First-principles data

HSE06 gives CrNi$_{6}$W (Pmm2, no. 25) a net magnetic moment μ of 0.0 μB/atom.
HSE06 predicts that Cs$_{2}$H$_{6}$MnNa (P$\bar{3}$m1, no. 164) ((0001) plane strained biaxially by +3%, remaining dimensions unchanged) has a net magnetic moment μ of 0.2 μB/atom.
LDA predicts that Co$_{4}$Fe$_{3}$Pt$_{3}$ (P3m1, no. 156) has a net magnetic moment μ of 1.5 μB/atom.
r2SCANh predicts that AsErO$_{4}$ (I4$_{1}$/a, no. 88) has a net magnetic moment μ of 0.5 μB/atom.
MGGAC predicts that Co$_{4}$InU (F$\bar{4}$3m, no. 216) (remark: doubtful) has a net magnetic moment μ of 0.4 μB/atom.
vdW-DF-cx predicts that Sn$_{2}$V (P6$_{4}$22, no. 181) has a net magnetic moment μ of 0.2 μB/atom.
LDA+U gives MnBiO4 (I41/amd) (spins up-up-down-down) a net magnetic moment μ of 0.0 μB/atom.
PBEsol predicts that CoCu2 (P-3m1) (+1.5% biaxial strain in the (0001) plane) has a net magnetic moment μ of 0.5 μB/atom.
PBEsol gives FeSO4 (C2/c) a net magnetic moment μ of 0.7 μB/atom.
v2-sregTM predicts that AlCo$_{2}$Cu$_{2}$Ir (Imm2, no. 44) (pressure: 6 GPa) has a net magnetic moment μ of 0.5 μB/atom.
r2SCAN+SOC gives AuCu3-type Al$_{3}$Pu (biaxially strained by +4.5% in the (001) plane) a net magnetic moment μ of 0.0 μB/atom.
PBEsol predicts that AgAl$_{4}$CoRu$_{3}$ (Fmm2, no. 42) (biaxially strained by +2.4% in the (001) plane) has a net magnetic moment μ of 0.2 μB/atom.
PBEsol gives PtNi (Pmmn) (-2% uniaxial strain along [001]) a net magnetic moment μ of 0.5 μB/atom. As measured, unstrained Ni0.5Pt0.5 (alloy, Fm-3m) has a saturation moment per atom of 0.22 μB (average moment per atom).
TASK predicts that BaFeO$_{6}$ScSr (F$\bar{4}$3m, no. 216) (at the lattice parameters of BaSrScTiO$_{6}$) has a net magnetic moment μ of 0.3 μB/atom.
PBEsol predicts that CoFe$_{2}$Ni$_{2}$Pt$_{2}$ (C2/m, no. 12) has a net magnetic moment μ of 1.3 μB/atom.
r2SCAN gives Fe7InN2 (Fm-3m) a net magnetic moment μ of 1.7 μB/atom.
LDA gives TiKCs2F6 (Fm-3m) (-2.25% biaxial strain in the (111) plane) a net magnetic moment μ of 0.1 μB/atom.
PBEsol+SOC gives Co$_{3}$Ga (Pm$\bar{3}$m, no. 221) (biaxially strained by +1% in the (001) plane) a net magnetic moment μ of 1.0 μB/atom.
PBEsol gives Zn2MnWO6 (P21/c) a net magnetic moment μ of 0.5 μB/atom.
HSE06 predicts that Fe-langasite Fe$_{3}$NbO$_{14}$Si$_{2}$Sr$_{3}$ (120-degree spin ordering) has a net magnetic moment μ of 0.0 μB/atom.
LDA gives Co$_{2}$FeSi (Fm$\bar{3}$m, no. 225) a net magnetic moment μ of 1.2 μB/atom. In the lab, it shows a saturation moment per atom of 1.49 μB (at 4.2 or 5 K).
PBEsol gives Hf$_{2}$O$_{8}$TiV (C222, no. 21) (biaxially strained by -2% in the (100) plane) a net magnetic moment μ of 0.1 μB/atom.
r2SCAN predicts that Se$_{3}$Te$_{5}$VW$_{3}$ (P3m1, no. 156) has a net magnetic moment μ of 0.1 μB/atom.
BEEF-vdW gives CrHf$_{4}$N$_{5}$ (R$\bar{3}$m, no. 166) a net magnetic moment μ of 0.2 μB/atom.